Calculated properties

According to r2SCAN meta-GGA, a sheet of In3SeF7 has a lattice parameter a of 6.845 Å and a thickness between the outermost atoms of 2.875 Å.
According to WC, Sb replacing S (site 1 of 2) in a sheet of ZrS₂Br₂ (8.33% Sb-doped) (remark: doubtful) has a VBM depth below vacuum of 5.45 eV.
At the mBEEF level, Ni₂SiO₄ spinel shows a maximum atom-resolved spin moment of 1.671 μ_B. Measurements on Ni2SiO4 (Pnma) find an ordered moment of 2.03 μB (for Ni, 2 K, neutron powder diffraction).
At the r2SCAN meta-GGA level, the (010) surface of K2S2O5 (P21/m) (6.1 Å film) shows a calculated band-gap energy of 3.81 eV.
At the r2SCAN+D3(BJ) level, ordered ZrS₁.₅Se₀.₅ (C2/m) shows a hole effective mass (harmonic mean over directions) of 0.360 m0.
According to DFT (PBEsol), the (0 0 1) surface of RbSb (P2₁2₁2₁) (12.7 Å thick film) has a calculated minimum direct band gap of 0.835 eV. Experimentally, bulk RbSb (P212121) has a band gap of 0.88 eV.
At the rev-vdW-DF2 level, a neutral interstitial B atom in MgZrPd (P31m) (supercell of 27 atoms) (remark: doubtful: the average over energy may be far from the value at the Fermi level itself, and can even change the other way) shows a density of electronic states g(E) within roughly 0.4 eV on either side of the Fermi level of 0.755 states/eV per atom.
According to DFT (PBEsol), Sc replacing La in La₂RhCo₃As₄ (P4̄m2) (25% Sc-doped) has a lattice parameter a of 4.136 Å, a c-axis length of 9.420 Å, a doped-site bond distance d_avg, averaged over the 17 nearest neighbours of 3.118 Å and a volume change per atom of -2.541 %.
At the PBEsol+D3(BJ) level, Cd substituting for In (next to 3 P and 1 Sb) in In3Al3P5Sb (Pm) (1 in 6) (remark: doubtful: it includes the strain energy of another functional's geometry) shows a ΔE_sub of 0.53 eV.
According to HSE06 hybrid DFT, Cs₂HgF₆ (Fm3̄m) (remark: doubtful: the cells may be in different spin or electronic states, so their differences needn't come from the stated change) has a density of electronic states g(E) within roughly 0.2 eV on either side of the Fermi level of 1.040 states/eV per atom.
According to r2SCAN meta-GGA, the (10-10) surface of La3RhAl3Sn2 (P-62m) (6.4 Å film) has a density of electronic states g(E) within roughly 0.2 eV on either side of the Fermi level of 0.796 states/eV per atom.
At the DFT (PBEsol) level, the (1 1 0) surface of TaIrZn₂ (F4̄3m) (13.1 Å thick film) shows a calculated band-gap energy of 0.00 eV.
At the PBEsol+D3(BJ) level, a sheet of HgTeCl (P-1) (4 layers) shows an electron affinity χ of 4.65 eV.
According to DFT (PBEsol), Rb₃TcO₄ (I4̄2m) has an atomic volume of 20.7 Å³/atom.
According to r2SCAN meta-GGA, the (1 1 0) surface of V₃Cr₂Ru (P4/mmm) (8.2 Å thick film) has a density of electronic states g(E) within roughly 0.2 eV on either side of the Fermi level of 0.939 states/eV per atom.
At the r2SCAN meta-GGA level, RhPd4 (R-3m) shows a lattice parameter a of 2.754 Å, a c-axis length of 33.49 Å, a density ρ of 11.97 g/cc, an average nearest-neighbor distance of 2.721 Å and a shortest interatomic distance d_min of 2.700 Å.